First-principles data

- fcc titanium, +1.6% axial strain along [110] at fixed cross-section: r²SCAN D(E) averaged from about 0.2 eV below to about 0.2 eV above E_F 1.537 states/eV per atom, mean Fermi speed 3.586 10⁵ m/s
- ScB2N3 (space group Amm2), same cell size and shape as AlB2N3: LDA (remark: doubtful) harmonic mean of the directional hole effective masses 1.432 m_e
- Ta-Fe-Ni compound Ta6FeNi (space group Pm-3): SevenNet-l3i5 (machine-learned potential) ΔE_f -0.03 eV/atom
- Sn2S3Se, isolated sheet, strained +1% along both in-plane axes: GGA-PBEsol strain energy E_s 2.017 meV per atom, avg. in-plane σ_2D (tension > 0) 0.849 N/m
- 2H-silicon carbide (space group P6_3mc), +1.5% (0001) biaxial strain: rSCAN V/N 10.6 A^3/atom [experiment: unstrained SiC (P63mc): volume 10.34 Å³/atom (diffraction)]
- HgPbSeTe (space group P3m1): PET-MAD-S 1.6 (machine-learned potential) (remark: without LO-TO splitting) highest Γ-point phonon frequency 143 cm^-1
- SiSn (space group Pm-3m): GGA-PBEsol (remark: doubtful: it includes the strain energy of another functional's geometry) structural energy difference relative to the Amm2 form 105.9 meV per atom
- gamma-TiCu (space group P4/nmm): r²SCAN (remark: doubtful: it includes the strain energy of another functional's geometry) energy relative to the CuPt-type phase -295.3 meV per atom
- ScSbSe2Te, sheet: GGA-PBEsol frequency of the lowest Γ-point optical mode (negative values denote imaginary frequencies) 59.99 cm^-1
- Fe-Pt-Ni compound FePt2Ni (space group P4/mmm): LDA (remark: not the ground state) single-crystal elastic constant C12 215.9 GPa, single-crystal elastic constant C13 210.8 GPa, single-crystal elastic constant C33 341.3 GPa, single-crystal elastic constant C44 135.0 GPa, highest spin magnetic moment among all atomic sites 2.918 Bohr magnetons, VRH Poisson's ratio 0.317
- Pt-Cu compound PtCu3 (space group P4/mmm), same cell size and shape as CoCu3: GGA-PBEsol calculated band-gap energy 0.00 eV [experiment: unstrained PtCu3 (disordered fcc (A1), Fm-3m): band gap 0 eV (metallic, no gap)]
- Cu4ClI3 (space group Cm), at 2 GPa: vdW-DF calculated band-gap energy 1.17 eV
- SnSiO4 (space group Pmma): GGA-PBE V/N 22.6 A^3/atom
- GeHf2C2Sn (space group P3m1): LDA density 8.970 g/cc, nearest-neighbor distance averaged over all atoms 2.184 Å, unit-cell parameter a 3.441 Å, lattice constant c 10.33 Å, average Hf-site bond length (first coordination sphere) 2.103 Å
- Ag-Ni-Pd-Sn compound AgNiPdSn (space group P3m1): GGA-PBEsol ΔE_f 0.14 eV/atom
- LuScTa2O8 (space group Cm), -3% uniaxial strain along [100], other dimensions held: r²SCAN m_e* 0.94 m_e
- Li2HOCl (space group Pnma), +1.2% (001) biaxial strain: r2SCAN+D3(BJ) calculated band-gap energy 5.80 eV
- Nb-Ta-Co compound Nb3TaCo12 (space group R-3m): LDA V/N 11.2 A^3/atom
- hexagonal nickel(II) telluride, -0.5% (0001) biaxial strain: SevenNet-l3i5 (machine-learned potential) (remark: without LO-TO splitting) highest Γ-point phonon frequency 223 cm^-1
- tantalum niobium phosphide Ta2NbP3 (space group Ima2): BLYP (remark: doubtful) D(E) averaged from about 0.4 eV below to about 0.4 eV above E_F 0.368 states/eV per atom
- sodium cadmium carbide NaCdC12 (space group P6/mmm): PET-OMAD-S (machine-learned potential) ΔE_f 0.02 eV/atom
- zinc metastannate (space group C2/m): SevenNet-0 (machine-learned potential) V/N 12.7 A^3/atom
- GeSSe, isolated sheet: HSE06@PBE (remark: doubtful) E_vac − E_VBM 5.96 eV
- cobalt nickel silicide Co3NiSi4 (space group R3): PET-OMat-S (machine-learned potential) V/N 11.0 A^3/atom